Computed values

Crystal; Symmetry; System; Method; Remark; Calculated VBM–CBM gap [eV]; experiment
Hf2MoCN2; Imm2; -; PW91; -; 0.00; -
Na2Si2O5; P4/mmm; under biaxial strain of +1% in the (100) plane; DFT-PBEsol; -; 1.51; -
SiGe; Pmm2; +0.8% biaxial strain in the (001) plane; PBE0@PBE; -; 1.54; Si0.5Ge0.5 (alloy, amorphous): optical gap 1.43 eV (film, hydrogenated a-Si,Ge:H, about 50 at.% Ge, magnetron sputtered, Tauc plot)
wurtzite GaAs; -; -; DFT-PBEsol; -; 0.43; GaAs (F-43m): band gap 1.35 eV (direct)
LiNbO3-type ZnGeO3; R3c; -; HSE06@PBE; -; 3.59; -
MgZn3O4; Pc; -; HSE06@PBE; -; 3.16; MgZn3O4 (alloy, P63mc): band gap 3.83 eV (film, optical absorption)
Pb2SSe; R-3m; -; rev-vdW-DF2; -; 0.41; PbS0.5Se0.5 (alloy, Fm-3m): band gap 0.33 eV (300 K)
Li2PbHfSe4; Pmm2; at 2 GPa; HSE06@PBE; -; 0.90; -
EuPd2Sn2; P4/nmm; under biaxial strain of +1.5% in the (100) plane; DFT-PBEsol; -; 0.00; -
rocksalt GeTe; -; -; GW (G0W0@PBE); doubtful: the step to a band edge, which was taken from another method's bands, may not hold here; 0.35; GeTe (amorphous): optical gap 0.5 eV (300 K, photon energy where absorption coefficient is 100 cm-1, optical absorption)
MgCdZnTe3; P3m1; -; HSE06@PBE; -; 1.86; -
VMoSe2Te2; P3m1; -; DFT (LDA); -; 0.00; -